La2Ru6InSi3 [Pmm2], uniaxial strain ∥ [001]: +3% / PBEsol / D(E) averaged from about 0.4 eV below to about 0.4 eV above E_F: 0.810 states/eV per atom / applied uniaxial stress (σ > 0 for tension): 2.100 GPa
HgZn2Sn3P6 [P-4m2], -2% equibiaxial strain in (110) / PBE / atomic volume: 23.7 A^3/atom
cubic BP, +1.6% equibiaxial strain in (001) / PBE / atomic volume: 12.0 A^3/atom; vs expt.: unstrained BP (F-43m): volume 11.68 Å³/atom (diffraction)
CsSrI3 [Pm-3m] / TPSS / formation enthalpy: -1.79 eV per atom
B2 AuZn [Pm-3m], at p = 10 GPa / PBEsol / D(E) averaged from about 0.2 eV below to about 0.2 eV above E_F: 0.224 states/eV per atom / average electron speed at the Fermi level: 15.36 10⁵ m/s / T_m: 1175 K; vs expt.: AuZn (Pm-3m) at ambient pressure: melting point 760 °C
GaB2N2Sb [Cm] / PBE+D4 / atomic volume: 14.3 A^3/atom
RuNiSi4 [R-3m] / PBE / atomic volume: 14.3 A^3/atom
HfMoN2 [P-3m1] / PET-OMat-S (machine-learned potential) / atomic volume: 11.0 A^3/atom
Be3MnCoZn3 [P-4m2] / MACE-MPA-0 (machine-learned potential) / bulk modulus: 137 GPa
Bi2O2S [I4/mmm] / HSE06+D3(BJ) / computed E_g: 1.51 eV
TiGeO4 [Cmmm], at 5 GPa / GW (G0W0@PBE) / computed lowest direct band-gap energy E_dir: 2.959 eV
MoP [P-6m2], -2.25% equibiaxial strain in (0001) / CHGNet 0.3.0 (machine-learned potential) / strain energy: 7.066 meV atom⁻¹ / direction-averaged in-plane stress σ_ip (positive for tension): -3.349 GPa